| Crystal | Symmetry | System | Theory | Result | experiment |
|---|---|---|---|---|---|
| PtHg2 | P4/mmm, no. 123 | - | GGA-PBEsol | elastic constant C13 91.92 GPa; elastic constant C33 213.1 GPa; elastic constant C44 34.64 GPa; Poisson's ratio (Voigt–Reuss–Hill average) 0.365; longitudinal sound velocity vl (polycrystalline) 3.144 km s⁻¹; polycrystalline shear wave velocity 1.449 km s⁻¹ | - |
| wurtzite AlN | P63mc | -2% biaxial strain in the (0001) plane | GGA-PBEsol | elastic constant C13 114.4 GPa; elastic constant C33 414.8 GPa; elastic constant C44 103.5 GPa; energy difference ΔE with respect to the unstrained lattice 12.55 meV per atom; mean in-plane normal stress in the tension-positive convention -9.862 GPa; Poisson's ratio (Voigt–Reuss–Hill average) 0.272 | unstrained AlN (P63mc): C13 = 99 GPa, C44 = 118 GPa, Poisson's ratio = 0.25 (ceramic, hot-pressed); unstrained AlN (hexagonal, P63mc): C33 = 395 GPa (single crystal, 298 K) |
| ScInAlN3 | P3m1 | - | GGA-PBEsol | elastic constant C13 99.82 GPa; elastic constant C33 439.1 GPa; elastic constant C44 112.4 GPa; Poisson's ratio (Voigt–Reuss–Hill average) 0.251; longitudinal sound velocity vl (polycrystalline) 8.044 km s⁻¹; polycrystalline shear wave velocity 4.639 km s⁻¹ | - |
| HfZrCN | P4/mmm, no. 123 | - | GGA-PBEsol | elastic constant C13 104.3 GPa; elastic constant C33 584.4 GPa; elastic constant C44 172.5 GPa; intraband plasma frequency ωp (isotropic average) 6.252 eV; Drude plasma frequency for light polarized in the basal plane 6.107 eV; bare c-axis plasma frequency ωp,c 6.531 eV | - |
| Li2CN2 | I4/mmm, no. 139 | - | GGA-PBEsol | elastic constant C13 43.71 GPa; elastic constant C33 139.6 GPa; elastic constant C44 6.45 GPa; Poisson's ratio (Voigt–Reuss–Hill average) 0.365 | - |
| TaRhAl2 | P4/mmm | - | r2SCAN meta-GGA | elastic constant C13 140.2 GPa; elastic constant C33 241.0 GPa; elastic constant C44 118.6 GPa; intraband plasma frequency ωp (isotropic average) 5.362 eV; Drude plasma frequency for light polarized in the basal plane 5.853 eV; bare c-axis plasma frequency ωp,c 4.209 eV | - |
| stishovite (SiO2) | - | under 4 GPa | GGA-PBEsol | elastic constant C13 197.0 GPa; elastic constant C33 737.4 GPa; elastic constant C44 247.6 GPa; Poisson's ratio (Voigt–Reuss–Hill average) 0.220; longitudinal sound velocity vl (polycrystalline) 11.83 km s⁻¹; polycrystalline shear wave velocity 7.090 km s⁻¹ | SiO2 (stishovite (rutile structure), P42/mnm) at ambient pressure: C13 = 203 GPa (298 K), C33 = 776 GPa (298 K); SiO2 (stishovite, P42/mnm) at ambient pressure: C44 = 258 GPa (Brillouin scattering), Poisson's ratio = 0.217, longitudinal speed of sound = 11.771 km/s (single crystal, 298 K, Hill average from single-crystal constants, Brillouin scattering), transverse speed of sound = 7.36 km/s (298 K, isotropic average from elastic moduli) |
| mixed-valence perovskite CsAuI3 | - | - | GGA-PBEsol | elastic constant C13 3.55 GPa; elastic constant C33 29.21 GPa; elastic constant C44 3.11 GPa; Poisson's ratio (Voigt–Reuss–Hill average) 0.324; longitudinal sound velocity vl (polycrystalline) 1.964 km s⁻¹; polycrystalline shear wave velocity 1.003 km s⁻¹ | - |
| alpha-Hf | - | - | GGA-PBEsol | elastic constant C13 74.48 GPa; elastic constant C33 210.3 GPa; elastic constant C44 52.06 GPa; Poisson's ratio (Voigt–Reuss–Hill average) 0.288; longitudinal sound velocity vl (polycrystalline) 3.725 km s⁻¹; polycrystalline shear wave velocity 2.031 km s⁻¹ | C13 = 66.1 GPa (single crystal, 300 K), C33 = 196.9 GPa (single crystal, 298 K), C44 = 55.7 GPa (single crystal, 300 K), Poisson's ratio = 0.26 (293 K), longitudinal speed of sound = 3671 m/s, or 3.671 km/s (hcp, 293 K), transverse speed of sound = 2000 m/s (hcp) |
| NbCuRhAl | P4mm | - | GGA-PBEsol | elastic constant C13 148.1 GPa; elastic constant C33 257.0 GPa; elastic constant C44 130.8 GPa; intraband plasma frequency ωp (isotropic average) 5.035 eV; Drude plasma frequency for light polarized in the basal plane 5.474 eV; bare c-axis plasma frequency ωp,c 4.016 eV | - |
| HfRuN | P3m1, no. 156 | - | r2SCAN meta-GGA | elastic constant C13 149.5 GPa; elastic constant C33 377.0 GPa; elastic constant C44 51.10 GPa; intraband plasma frequency ωp (isotropic average) 4.471 eV; Drude plasma frequency for light polarized in the basal plane 3.819 eV; bare c-axis plasma frequency ωp,c 5.551 eV | - |
| α-Ti | - | - | GGA-PBEsol | elastic constant C13 83.35 GPa; elastic constant C33 197.1 GPa; elastic constant C44 41.49 GPa; Poisson's ratio (Voigt–Reuss–Hill average) 0.333; longitudinal sound velocity vl (polycrystalline) 6.150 km s⁻¹; polycrystalline shear wave velocity 3.079 km s⁻¹ | C13 = 69 GPa (α, hexagonal close-packed, single crystal, 298 K, adiabatic), C33 = 181 GPa (α (hcp), single crystal, 298 K), C44 = 46.7 GPa (hcp), Poisson's ratio = 0.33 (hcp), longitudinal speed of sound = 6100 m/s (typical value), transverse speed of sound = 3.12 km/s (commercially pure) |
| NbP | P-6m2, no. 187 | - | DFT-LDA | elastic constant C13 164.0 GPa; elastic constant C33 424.8 GPa; elastic constant C44 203.9 GPa; Poisson's ratio (Voigt–Reuss–Hill average) 0.253; longitudinal sound velocity vl (polycrystalline) 7.427 km s⁻¹; polycrystalline shear wave velocity 4.274 km s⁻¹ | - |
| PdHg2 | P4/mmm, no. 123 | - | GGA-PBEsol | elastic constant C13 78.57 GPa; elastic constant C33 166.2 GPa; elastic constant C44 36.08 GPa; Poisson's ratio (Voigt–Reuss–Hill average) 0.360; longitudinal sound velocity vl (polycrystalline) 3.099 km s⁻¹; polycrystalline shear wave velocity 1.451 km s⁻¹ | - |
| MgZn2Te3 | I-4m2, no. 119 | - | GGA-PBEsol | elastic constant C13 36.95 GPa; elastic constant C33 62.86 GPa; elastic constant C44 23.51 GPa; Poisson's ratio (Voigt–Reuss–Hill average) 0.320; longitudinal sound velocity vl (polycrystalline) 3.729 km s⁻¹; polycrystalline shear wave velocity 1.917 km s⁻¹ | - |
| RhNiAl2 | P4/mmm, no. 123 | - | r2SCAN meta-GGA | elastic constant C13 161.7 GPa; elastic constant C33 253.8 GPa; elastic constant C44 127.4 GPa; Poisson's ratio (Voigt–Reuss–Hill average) 0.298; longitudinal sound velocity vl (polycrystalline) 6.629 km s⁻¹; polycrystalline shear wave velocity 3.556 km s⁻¹ | - |
| Al2PSb | R3m, no. 160 | - | GGA-PBEsol | elastic constant C13 35.56 GPa; elastic constant C33 131.8 GPa; elastic constant C44 30.63 GPa; Poisson's ratio (Voigt–Reuss–Hill average) 0.272; hardness (Vickers, empirical estimate) 5.319 GPa; longitudinal sound velocity vl (polycrystalline) 5.682 km s⁻¹ | - |
| Ti2RuAl | P4/mmm, no. 123 | - | GGA-PBEsol | elastic constant C13 141.7 GPa; elastic constant C33 180.2 GPa; elastic constant C44 76.00 GPa; intraband plasma frequency ωp (isotropic average) 3.581 eV; Drude plasma frequency for light polarized in the basal plane 3.840 eV; bare c-axis plasma frequency ωp,c 2.998 eV | - |
| Al3PAs2 | P3m1, no. 156 | - | GGA-PBEsol | elastic constant C13 40.74 GPa; elastic constant C33 149.0 GPa; elastic constant C44 36.47 GPa; Poisson's ratio (Voigt–Reuss–Hill average) 0.271; hardness (Vickers, empirical estimate) 6.261 GPa; longitudinal sound velocity vl (polycrystalline) 6.345 km s⁻¹ | - |
| hexagonal Li3P | P63/mmc | - | GGA-PBEsol | elastic constant C13 3.60 GPa; elastic constant C33 106.3 GPa; elastic constant C44 25.54 GPa; Poisson's ratio (Voigt–Reuss–Hill average) 0.164; longitudinal sound velocity vl (polycrystalline) 7.672 km s⁻¹; polycrystalline shear wave velocity 4.865 km s⁻¹ | - |
| RuIrPtCu | P3m1 | - | r2SCAN meta-GGA | elastic constant C13 170.9 GPa; elastic constant C33 394.6 GPa; elastic constant C44 60.26 GPa; intraband plasma frequency ωp (isotropic average) 6.322 eV; Drude plasma frequency for light polarized in the basal plane 7.052 eV; bare c-axis plasma frequency ωp,c 4.524 eV | - |
| hcp Y | - | under 4 GPa | GGA-PBEsol | elastic constant C13 34.76 GPa; elastic constant C33 101.4 GPa; elastic constant C44 25.59 GPa; Poisson's ratio (Voigt–Reuss–Hill average) 0.278; longitudinal sound velocity vl (polycrystalline) 4.157 km s⁻¹; polycrystalline shear wave velocity 2.304 km s⁻¹ | Y (P63/mmc) at ambient pressure: C13 = 21 GPa, Poisson's ratio = 0.241 (275 K), transverse speed of sound = 2.52 km/s; Y (hcp, P63/mmc) at ambient pressure: C33 = 76.9 GPa (single crystal, 300 K), C44 = 24.3 GPa (300 K); Y (α, P63/mmc) at ambient pressure: longitudinal speed of sound = 4280 m/s |
| LuScInN3 | I4mm, no. 107 | - | GGA-PBEsol | elastic constant C13 116.2 GPa; elastic constant C33 327.5 GPa; elastic constant C44 127.8 GPa; Poisson's ratio (Voigt–Reuss–Hill average) 0.227; longitudinal sound velocity vl (polycrystalline) 6.497 km s⁻¹; polycrystalline shear wave velocity 3.862 km s⁻¹ | - |
| In2AlP2Sb | I-4m2, no. 119 | - | GGA-PBEsol | elastic constant C13 48.95 GPa; elastic constant C33 81.43 GPa; elastic constant C44 33.80 GPa; Poisson's ratio (Voigt–Reuss–Hill average) 0.302; hardness (Vickers, empirical estimate) 4.298 GPa; longitudinal sound velocity vl (polycrystalline) 4.646 km s⁻¹ | - |